Y3Ir2PtIn3 (P-62m, hexagonal) was studied in DFT-r2SCAN, where its mean Bader charge on yttrium atoms equals 1.71 e, its mean Bader charge on iridium atoms equals -1.95 e, its mean Bader charge on platinum atoms equals -1.66 e and its mean Bader charge on indium atoms equals 0.14 e.
Al10Ge2O19 (Cmc2_1, orthorhombic) was studied in DFT-HSE06, where its theoretical band-gap energy equals 4.16 eV.
YAg2Al (Fm-3m, cubic) was studied in DFT-r2SCAN, where its L* (CIELAB colour) equals 79, its CIE 1976 a* coordinate equals -5, its CIE b* equals 4 and its CIELAB chroma equals 6.
Within DFT-r2SCAN, Y2Mn2GeSiC (Cm, monoclinic) is found to have a 4d-projected electron count per Y site in the occupied bands of 2.1, a 3d-projected electron count per Mn site in the occupied bands of 5.7, a normalized first moment of the occupied Mn 3d projected density of states about E_F of -2.84 eV, a 4s-projected electron count per Ge site in the occupied bands of 1.4, a normalized first moment of the occupied Ge 4s projected density of states about E_F of -9.27 eV and a 4p-projected electron count per Ge site in the occupied bands of 3.2.
Within r2SCAN shifted to the HSE06 gap, BaCuTe2O7 (Ama2, orthorhombic) is found to have a refractive index n_a at 589 nm of 2.11, an index of refraction along b at a wavelength of 589 nm of 1.91 and a refractive index along the c axis at 589 nm of 2.08.
AuAlSn (P4/nmm, tetragonal) was studied in DFT-r2SCAN, where its mean Bader charge on gold atoms equals -2.18 e, its mean Bader charge on aluminum atoms equals 1.87 e and its mean Bader charge on tin atoms equals 0.31 e.
Within r2SCAN+U, delafossite AgCrO2 (R-3m, rhombohedral) is found to have an atomic volume of 12.0 Å³ per atom. As measured, it has a volume of 11.90 Å³/atom (diffraction).
GeSb4Se7 (P-3m1, trigonal) was studied in r2SCAN+rVV10, where its band-gap shift per unit pressure equals -146 meV/GPa, its theoretical hydrostatic deformation potential of the gap (dE_g/dlnV) equals 5.02 eV, its theoretical dE_g^dir/d ln V equals 5.02 eV and its B equals 34.3 GPa.